{"formula": "TlOCl", "sg": "Pmmn", "xc": "optB86b-vdW", "density ρ [g/cc]": 6.61, "energy relative to the most stable decomposition products [meV/atom]": 8}
{"formula": "magnesium beryllium selenide (MgBe2Se3)", "sg": "C2", "xc": "DFT (r2SCAN)", "enthalpy of formation [eV per atom]": -1.1}
{"formula": "LiMnF4", "sg": "P21/c", "xc": "DFT (PBE)", "net spin moment [Bohr magnetons per atom]": 0.0}
{"formula": "rocksalt AgCl", "xc": "r²SCAN+rVV10", "V/N [Å³ per atom]": 21, "experimental value": "volume = 21.33 Å³/atom (diffraction)"}
{"formula": "PbFCl-type LaSeF", "sg": "P4/nmm", "xc": "hybrid DFT (HSE06)", "computed bandgap [eV]": 2.0, "experimental value": "band gap = 2.2 eV"}
{"formula": "thorium hafnium nitride (ThHfN2)", "sg": "R-3m", "xc": "DFT (r2SCAN)", "enthalpy of formation [eV per atom]": -1.8}
{"formula": "Th2Zn", "sg": "I4/mcm", "xc": "DFT (r2SCAN)", "bulk modulus B [GPa]": 69}
{"formula": "lithium nickel manganese oxide (Li2NiMnO4)", "sg": "Imma", "xc": "DFT (r2SCAN)", "largest local moment [Bohr magnetons]": 2.49, "net magnetization [T]": 0.17, "energy by which FM order is favored over the best competing order [meV per magnetic atom]": -43}
{"formula": "double perovskite K2LiScF6", "xc": "the Bethe-Salpeter equation (on r²SCAN's bands)", "Eb^BSE (lowest singlet exciton) [eV]": 3.369, "energy offset ΔE of the lowest optically bright exciton from the lowest singlet state [meV]": 342, "total oscillator strength of the lowest bright exciton [per nm³]": 0.97, "lowest bright exciton oscillator strength for optimally polarised light [per nm³]": 1.0, "exciton singlet–triplet splitting [meV]": 219.6}
{"formula": "potassium silver zinc fluoride (KAgZn2F6)", "sg": "P4/mmm", "xc": "hybrid DFT (HSE06)", "computed smallest direct gap [eV]": 5.08}
{"formula": "lithium uranium nitride (Li3UN3)", "sg": "P-31m", "xc": "DFT (PBE)", "net spin moment [Bohr magnetons per atom]": 0.0}
{"formula": "lithium yttrium bromide (Li3YBr6)", "sg": "C2/c", "xc": "hybrid DFT (HSE06)", "computed smallest direct gap [eV]": 5.38}
{"formula": "lithium strontium telluride (LiSrTe2)", "sg": "P4/nmm", "xc": "DFT (PBE)", "net spin moment [Bohr magnetons per atom]": 0.0}
{"formula": "MnVF5", "sg": "C2/c", "xc": "r²SCAN+U", "net spin moment [Bohr magnetons per atom]": 1.0}
{"formula": "cadmium manganese iridium oxide (CdMnIrO6)", "sg": "P-31c", "xc": "DFT (r2SCAN)", "computed smallest direct gap [eV]": 0.37}
{"formula": "CaCrF6", "sg": "R-3", "xc": "DFT (r2SCAN)", "enthalpy of formation [eV per atom]": -3.3}